Simulation summary

[DFT-LDA] carbon (Fd-3m): calculated band-gap energy = 4.2 eV [experimental value: band gap 5.4 eV (diamond, 298 K)]
[GGA-PBE] strontium magnesium fluoride (Cmc21), Na substituting for Mg (Na_{Mg}), 1 out of 4: a = 4.000 Å, b lattice parameter = 14.86 Å, unit-cell edge length c = 5.765 Å, avg. dopant–NN distance (6 neighbors) = 2.248 Å, volume change per atom = 2.626 %
[GGA-PBE] ordered NaTa0.5Nb0.5O3 (R3), neutral O vacancy (V_{O}) (site 2 of 2), cell size N_atoms = 40 (remark: doubtful: the moment doesn't fit the electron count, so bands are partly filled on this k-mesh): net spin magnetisation per cell = 1.116 μB, maximum site-projected spin moment = 0.127 μB
[PET-OMAD-S (machine-learned potential)] silicon (P-1), neutral vacancy (V_{Si}) (site 3 of 4), pure-element reservoirs, 32-atom supercell: formation energy E_f = 2.5 eV
[GGA-PBE] ZrTi2VC4 (Pmmm), Mn substituting for vanadium (Mn_{V}), 1 out of 4: substitutional energy = 1.7 eV
[GGA-PBEsol] GaVC2 (R3m): a = 3.263 Å, unit-cell edge length c = 15.40 Å
[PET-MAD-S 1.6 (machine-learned potential)] zinc-blende InP (F-43m): longitudinal sound velocity vl (polycrystalline) = 4.706 km s⁻¹, polycrystalline shear wave velocity = 2.518 km s⁻¹, ΘD (elastic) = 283.6 K [experimental value: longitudinal speed of sound 4.99 km/s, transverse speed of sound 3.1 km/s (zincblende, 300 K), Debye temperature 425 K]
[GGA-PBE] HfZr3O8 (P-42m), Nb substituting for Zr (site 1 of 2), 1 in 6 (remark: doubtful): maximum site-projected spin moment = 0.458 μB
[r2SCAN meta-GGA] PtPdGeSi(010) surface (Pmc21), film thickness 18.5 Å: workfunction = 4.7 eV
[GGA-PBEsol] PdNiSi2(010) surface (Pmn21), film thickness 5.4 Å: surface formation energy = 1.9 J/m²
[rev-vdW-DF2] ordered Sn0.5Ge0.5 (P3m1), Ga substituting for Sn (Ga_{Sn}) (site 3 of 4), 1 out of 16 (remark: doubtful: it includes the strain energy of another functional's geometry): substitutional energy = -0.2 eV
[GGA-PBE] ZrTiSi2 (Pmn21), (100) surface, 3.7 Å film: surface formation energy = 1.9 J/m²
[SevenNet-0+D3(BJ) (machine-learned potential)] ordered Ba0.25Sr0.25Ca0.5TiO3 (I4/mmm): highest Γ-point phonon frequency of the simulation cell = 841.2 cm⁻¹
[GGA-PBE] TaTiSi2(010) surface (Pmc21), film thickness 14.9 Å: workfunction = 4.2 eV
[GGA-PBEsol] In4As3Sb (Cm), neutral H interstitial, 32-atom cell, from the pure elements (remark: doubtful): formation energy E_f = 1.1 eV
[LDA (VWN)] ordered In0.5Ga0.5Te(11-20) surface (R-3m), film thickness 8.5 Å: density of electronic states g(E) within roughly 0.2 eV on either side of the Fermi level = 0.391 states/eV per atom
[r2SCAN meta-GGA] Co2NiSi6 (I4/mmm): density of electronic states g(E) within roughly 0.2 eV on either side of the Fermi level = 0.228 states/eV per atom
[GGA-PBEsol] V (Im-3m): volume = 13 Å^3/atom [experimental value: volume 13.83 Å³/atom (298 K, diffraction)]
[GGA-PBEsol] YSc4Al2N7 (Cm): formation energy = -1.7 eV/atom
[GGA-PBEsol] tungsten disulfide, neutral W vacancy (V_{W}) in a sheet, 36-atom supercell, S-rich conditions: formation energy E_f = 4.3 eV
[GGA-PBEsol] InBP2(11-20) surface (R3m), film thickness 7.4 Å: electron affinity = 4.5 eV
[GGA-PBEsol] WMo2C3(11-20) surface (P-6m2), film thickness 8.6 Å (remark: doubtful: it includes the strain energy of another functional's geometry): surface formation energy = 4.1 J/m²
[DFT-LDA] SrHfBiSb5 (P4/mmm): volume = 26 Å^3/atom
[optB88-vdW] rock-salt lead telluride(001) surface, film thickness 12.9 Å: electron affinity = 3.8 eV [experimental value: PbTe (Fm-3m): electron affinity 4.6 eV (photoemission)]
[rev-vdW-DF2] FeNiB2 (P21/m): density of electronic states g(E) within roughly 0.2 eV on either side of the Fermi level = 0.378 states/eV per atom
[GGA-PBEsol] fluorite strontium fluoride (remark: doubtful: it includes the strain energy of another functional's geometry): formation energy = -4.0 eV/atom [experimental value: formation enthalpy -1217.1 kJ/mol (cubic, 298 K)]
[r2SCAN meta-GGA] lithium antimonide (Pm-3m): a = 4.195 Å
[GGA-PBEsol] SiO2 (Pna21): a = 5.090 Å, b lattice parameter = 7.036 Å, unit-cell edge length c = 5.038 Å, volumetric mass density = 2.212 g/cm^3, average nearest-neighbor distance = 1.620 Å, minimum interatomic distance = 1.620 Å [experimental value: SiO2 (α-tridymite): density 2.26 g/cm³]
[PBEsol+D3(BJ)] InTe (R3m), sheet, 3 layers (remark: doubtful): electron affinity = 4.2 eV
[PET-OMat-S+D3(BJ) (machine-learned potential)] Bi2Sb4Se3Te6 (C2/m): volume = 31 Å^3/atom
[HSE06@PBE] ordered Ga0.5Al0.5P0.5As0.5(11-20) surface (P3m1), film thickness 5.9 Å: electron affinity = 4.2 eV
[GGA-PBE] Ga3AsSb2 (P3m1), Se substituting for As, 1 in 4: a = 4.331 Å, unit-cell edge length c = 10.50 Å, avg. dopant–NN distance (4 neighbors) = 2.670 Å, volume change per atom = 1.685 %